DFT results

DFT-PBEsol gives Co3Ni [R-3m] a formation enthalpy of 0.0 eV/atom.
DFT-PBEsol predicts that Bi$_{2}$CaS$_{4}$ [No. 97] has a formation enthalpy of -0.6 eV/atom.
SevenNet-0 (machine-learned potential) gives BaCaSe$_{4}$Ti [No. 11] a formation enthalpy of -1.7 eV/atom.
DFT-HSE06 gives Li$_{2}$PbS$_{2}$Se$_{2}$Sn [No. 113] a formation enthalpy of -0.9 eV/atom.
SOGGA11 gives Au$_{8}$MgZn$_{2}$ [No. 12] a formation enthalpy of -0.3 eV/atom.
DFT-HSE06 predicts that AuO$_{6}$ScSr$_{2}$ [No. 225] has a formation enthalpy of -2.1 eV/atom.
DFT-PBEsol gives ordered In$_{0.2}$Al$_{0.8}$As$_{0.2}$P$_{0.2}$Sb$_{0.6}$ [No. 1] (P1 ordering, 80% unlike pairs) a formation enthalpy of -0.2 eV/atom.
vdW-DF2 gives MoNbSi$_{4}$Ti$_{2}$ [No. 47] a formation enthalpy of -0.1 eV/atom.
RPA@r2SCAN gives AlCuScZn [No. 216] a formation enthalpy of -0.4 eV/atom.
DFT-HSE06 gives Sc$_{3}$Si$_{2}$Zn$_{4}$ [No. 189] a formation enthalpy of -0.6 eV/atom.
DFT-PBEsol predicts that VMn2 [Fd-3m] has a formation enthalpy of -0.1 eV/atom.
DFT-HSE06 gives ordered Mg$_{0.2}$Hg$_{0.8}$S [No. 156] (remark: doubtful: it includes the strain energy of another functional's geometry) a formation enthalpy of -0.5 eV/atom.
DFT-HSE06 gives C$_{2}$InNb$_{4}$Sn [No. 187] a formation enthalpy of -0.6 eV/atom.
DFT (LDA) predicts that C$_{12}$H$_{12}$N$_{2}$Te$_{2}$ [No. 2] (remark: doubtful: it includes the strain energy of another functional's geometry) has a formation enthalpy of 0.0 eV/atom.
MACE-MPA-0 (machine-learned potential) predicts that Ir$_{2}$MgO$_{6}$ [No. 113] has a formation enthalpy of -1.3 eV/atom.
DFT-HSE06 gives Ag$_{3}$Ga$_{2}$ [No. 12] a formation enthalpy of 0.1 eV/atom.
DFT-PBEsol gives C$_{3}$HfNb$_{3}$Si [No. 160] a formation enthalpy of -0.7 eV/atom.
DFT-PBE gives B$_{2}$CrMg$_{2}$Tl$_{5}$ [No. 127] a formation enthalpy of 0.7 eV/atom.
DFT-r2SCAN predicts that AlCTiW [No. 164] has a formation enthalpy of -0.4 eV/atom.
MACE-MPA-0 (machine-learned potential) gives AuO$_{2}$Sr [No. 166] a formation enthalpy of -1.6 eV/atom.
rev-vdW-DF2 predicts that Bi8SeS5Te6 [Pm] has a formation enthalpy of -0.4 eV/atom.
SevenNet-0 (machine-learned potential) predicts that CrFe$_{4}$Rh [No. 216] has a formation enthalpy of 0.0 eV/atom.
DFT-PBEsol gives C$_{2}$N$_{4}$Si [No. 224] (remark: doubtful: two programs disagree under PBEsol) a formation enthalpy of -0.2 eV/atom.
PET-OMAD-S (machine-learned potential) predicts that As$_{4}$Ga$_{4}$HgS [No. 160] has a formation enthalpy of -0.3 eV/atom.
DFT (LDA) predicts that CAsF5N2OSe2 [P21/c] (remark: doubtful: it includes the strain energy of another functional's geometry) has a formation enthalpy of -1.2 eV/atom.
In experiments on Cu2ZnSnS4 (I-4), the formation enthalpy is -467.6 kJ/mol. WC predicts that Cu$_{2}$ZnSnS$_{4}$ (copper zinc tin sulfide) [No. 112] (remark: doubtful: it includes the strain energy of another functional's geometry) has a formation enthalpy of -0.5 eV/atom.
SCAN+rVV10 gives B$_{4}$Cu$_{2}$Mn [No. 71] (remark: doubtful: it includes the strain energy of another functional's geometry) a formation enthalpy of 0.1 eV/atom.
PET-OMAD-S (machine-learned potential) predicts that N$_{2}$NbSc [No. 164] has a formation enthalpy of -1.7 eV/atom.
DFT-PBEsol gives Ba2ZnO2Cl2 [C2/m] a formation enthalpy of -2.3 eV/atom.
DFT-PBEsol gives Fe5Ga2Ge [I4/mmm] a formation enthalpy of -0.1 eV/atom.
DFT-HSE06 predicts that Ag$_{2}$Ga$_{3}$Zn$_{3}$ [No. 155] has a formation enthalpy of 0.0 eV/atom.
MACE-MPA-0 (machine-learned potential) predicts that ordered ZnSe$_{0.125}$Te$_{0.875}$ [No. 160] has a formation enthalpy of -0.5 eV/atom.